DFT results

* orthorhombic Ca<sub>2</sub>Si in Pnma, orthorhombic: HSE06 hybrid DFT mean atomic volume 28 Å³/atom
* CaCu<sub>2</sub> in Imma, orthorhombic: rev-vdW-DF2 mean atomic volume 18 Å³/atom
* Sr<sub>4</sub>N<sub>2</sub>HCl in R-3m, rhombohedral: r2SCAN+rVV10 mean atomic volume 21 Å³/atom
* Cr<sub>2</sub>UO<sub>6</sub> in P-31m, trigonal: r2SCAN meta-GGA mean atomic volume 11 Å³/atom [observed: volume = 11.07 Å³/atom (diffraction)]
* CsTlC<sub>4</sub>O<sub>4</sub> in Cm, monoclinic: r2SCAN meta-GGA mean atomic volume 18 Å³/atom
* LiAg<sub>3</sub>Br<sub>4</sub> in Pm-3m, cubic: r2SCAN+rVV10 mean atomic volume 23 Å³/atom
* Cs<sub>2</sub>SrHgSb<sub>2</sub> in Pmc2<sub>1</sub>, orthorhombic: r2SCAN+rVV10 mean atomic volume 37 Å³/atom
* KAuO<sub>2</sub> in Pmmm, orthorhombic: r2SCAN meta-GGA mean atomic volume 16 Å³/atom [observed: volume = 15.75 Å³/atom (diffraction)]
* Ti<sub>2</sub>Al<sub>3</sub> in Fdd2, orthorhombic: r2SCAN meta-GGA mean atomic volume 16 Å³/atom
* CaTiN<sub>2</sub> in Pmmn, orthorhombic: r2SCAN meta-GGA mean atomic volume 13 Å³/atom [observed: volume = 13.41 Å³/atom (293 K, diffraction)]
* K<sub>2</sub>PbMgI<sub>6</sub> in R3, rhombohedral: r2SCAN+rVV10 mean atomic volume 43 Å³/atom
* Cs<sub>2</sub>TeO<sub>3</sub> in P321, trigonal: r2SCAN+rVV10 mean atomic volume 26 Å³/atom
* LuSCl in Pbcn, orthorhombic: r2SCAN+D4 mean atomic volume 30 Å³/atom
* Li<sub>2</sub>Hg<sub>2</sub>GePo<sub>5</sub> in C2, monoclinic: HSE06 hybrid DFT mean atomic volume 35 Å³/atom
* BeAlWN<sub>3</sub> in P3m1, trigonal: r2SCAN meta-GGA mean atomic volume 9 Å³/atom
* Na3AlF6 in P-31m, no spin: r2SCAN+rVV10 mean atomic volume 15 Å³/atom [observed: Na3AlF6 (P21/c): volume = 11.79 Å³/atom (295 K, diffraction)]
* CaScTaN<sub>3</sub> in P3m1, trigonal: r2SCAN+rVV10 mean atomic volume 12 Å³/atom
* Hg<sub>5</sub>O in R-3m, rhombohedral, without spin polarization: r2SCAN+rVV10 mean atomic volume 21 Å³/atom
* BiGaO3 in R3c: DFT (PBEsol) mean atomic volume 12 Å³/atom
* CuC<sub>4</sub>N<sub>3</sub> in P1, triclinic: r2SCAN+D4 mean atomic volume 14 Å³/atom
* CaH<sub>4</sub>P<sub>2</sub>O<sub>8</sub> in P-1, triclinic: PBE0 mean atomic volume 10 Å³/atom [observed: volume = 10.05 Å³/atom (diffraction)]
* Tl<sub>2</sub>HfF<sub>6</sub> in F-43m, cubic: r2SCAN meta-GGA mean atomic volume 23 Å³/atom
* PbTe in P63/mmc: r2SCAN+rVV10 mean atomic volume 34 Å³/atom [observed: PbTe (Fm-3m): volume = 29.18 Å³/atom (diffraction)]
* AgAlTe2 in I-42d: PBE0 mean atomic volume 31 Å³/atom [observed: volume = 29.31 Å³/atom (diffraction)]